First-principles data

| Crystal | Symmetry | System | experiment | Method | Remark | Result |
|---|---|---|---|---|---|---|
| Y-Zr-Pd-Al compound Y2ZrPd3Al3 | No. 38 | - | - | r²SCAN+rVV10 | - | density ρ 6.51 g/cm^3; energy relative to competing phases 26 meV/atom; cohesive energy of the solid 5.20 eV atom⁻¹; total density of states (TDOS) at EF 0.62 per eV per atom |
| Ti3CN2 | P-3m1 | - | - | r²SCAN | - | incompressibility 285 GPa |
| Hf2Si | I4/mcm | - | - | r²SCAN | - | shear modulus G 109 GPa; elastic modulus (E) 263 GPa |
| Mg8Ge8As12P3N | No. 5 | - | - | r²SCAN, without spin-orbit coupling, over all directions | - | effective mass of electrons 0.22 mₑ |
| CaAl2Si2-type BaCd2As2 | - | - | - | r²SCAN | - | density ρ 6.15 g/cm^3; energy relative to competing phases -86 meV/atom; cohesive energy of the solid 2.79 eV atom⁻¹ |
| BeSnAsP | No. 9 | Rh substituting for Sn | - | the study of a defect (r²SCAN, against HSE06's band edges) | - | defect formation energy at mid-gap under the most favorable growth conditions 2.50 eV |
| gadolinium boride GdB | No. 166 | - | - | r²SCAN+rVV10 | - | density ρ 8.07 g/cm^3; energy relative to competing phases 38 meV/atom; cohesive energy of the solid 5.70 eV atom⁻¹; total density of states (TDOS) at EF 0.32 per eV per atom |
| RbNaSmTaO5 | No. 129 | - | - | r²SCAN | 4f moments left out | total magnetic moment per atom 0.00 Bohr magnetons per atom |
| Sr2MgGe2O7 | P-421m | - | - | r²SCAN | - | theoretical minimum vertical gap between the valence and conduction bands 4.48 eV |
| In3AlO6 | R-3 | interstitial H | - | the study of a defect (r²SCAN, against HSE06's band edges) | - | defect formation energy at mid-gap under the most favorable growth conditions 0.08 eV |
| magnesium zirconium oxide MgZrO3 | No. 148 | - | - | r²SCAN+rVV10 | - | density ρ 4.73 g/cm^3; energy relative to competing phases 81 meV/atom; cohesive energy of the solid 6.67 eV atom⁻¹ |
| (101)-oriented BeSiP2 surface | No. 122 | - | - | r²SCAN | - | E_surf 1.29 J m-2 |
| cadmium antimonide CdSb2 | No. 98 | Cd self-interstitial | - | the study of a defect (r²SCAN+rVV10, against HSE06's band edges) | - | defect formation energy at mid-gap under the most favorable growth conditions -0.18 eV; interstitial formation energy at mid-gap (elemental reference) -0.34 eV |
| Sc-Cu compound Sc5Cu2 | No. 15 | - | - | r²SCAN | - | incompressibility 66 GPa |
| V4SiSb2 | No. 140 | - | - | r²SCAN | - | formation energy from the elements -0.40 eV atom⁻¹ |
| ZnMn2WO6 | R3 | - | - | r²SCAN | - | shear modulus G 33 GPa; elastic modulus (E) 91 GPa |
| strontium aluminum oxide Sr2AlO4 | No. 139 | (001) surface | - | r²SCAN | - | r2SCAN molecular adsorption energy of CH4 -0.13 eV |
| Sc4CN | C2/m | (31-1) surface | - | r²SCAN | - | E_vac − EF 2.78 eV |
| CaIn2P2 | P63/mmc | (0001) surface | - | r²SCAN | on (0001), next to In | energy barrier for dissociating gaseous CH4 on the surface (r²SCAN) 1.32 eV; r²SCAN barrier height ΔE‡ for dissociating adsorbed CH4 1.45 eV; r2SCAN TS energy for CH4 dissociation relative to the gas-phase molecule and clean surface 1.32 eV; dissociative chemisorption energy of CH4 with fragments on neighbouring sites at the r²SCAN level -0.44 eV |
| bismuth oxide BiO2 | No. 15 | - | - | r²SCAN | - | total magnetic moment per atom 0.00 Bohr magnetons per atom |
| sodium copper phosphide Na2CuP | No. 63 | - | volume 20.05 Å³/atom (diffraction) | r²SCAN | - | mean atomic volume 19.4 Å^3/atom |
| W4GaC2 | Cmcm | - | - | r²SCAN | - | total magnetic moment per atom 0.00 Bohr magnetons per atom |
| Ho-Pt compound HoPt8 | No. 139 | - | - | r²SCAN | - | shear modulus G 78 GPa; elastic modulus (E) 211 GPa |
| SrPo | No. 225 | - | - | a search for surface states (r²SCAN+rVV10) | - | theoretical band gap narrowing due to unoccupied surface states 0.00 eV; theoretical extension of filled surface states into the gap from the valence band edge 0.00 eV; theoretical total extent of surface states into the band gap 0.00 eV |
| Mg17Al12 | I-43m | - | - | r²SCAN | - | total magnetic moment per atom 0.00 Bohr magnetons per atom |
| cadmium zinc telluride Cd3ZnTe4 | No. 121 | Sn substituting for Te | - | r²SCAN+rVV10, against HSE06's band edges | - | donor transition level below the conduction band minimum 1.05 eV; defect acceptor level above the valence band edge 0.80 eV; ionization energy of the deepest defect level, measured from the nearer band edge 0.80 eV |
| α-SrSiO3 | C2/c | - | - | r²SCAN, intrinsic part, bands filled at 300 K | - | spin Hall conductivity (r2SCAN) 1 ħ/e S/cm; unconventional spin Hall conductivity (r²SCAN, spin polarisation along the spin flow) 0 ħ/e S/cm |
| Ba2AlSe4 | P21/c | - | - | r²SCAN+rVV10 | - | formation energy from the elements -1.81 eV atom⁻¹ |
| Ca2VO3 | P-3m1 | - | - | r²SCAN+rVV10 | - | density ρ 4.11 g/cm^3; energy relative to competing phases 33 meV/atom; cohesive energy of the solid 5.91 eV atom⁻¹ |
| hafnium nitride Hf7N8 | No. 2 | - | - | r²SCAN | - | elongation of the equilibrium crystal habit 1.01; flatness of the minimum-surface-energy crystal shape 1.046; percentage of total facet area from the dominant form in the equilibrium morphology 31 %; Wulff-averaged surface energy 1.63 J m-2; formation energy of a 5 nm nanoparticle -1.728 eV atom⁻¹; Wulff crystal sphericity 0.83 |
| ZnHf6N3 | P21/m | (30-1) surface | - | r²SCAN | - | E_vac − EF 4.02 eV |
| Y2Ge2O7 | No. 12 | - | - | HSE06 | - | theoretical band gap Eg 5.86 eV |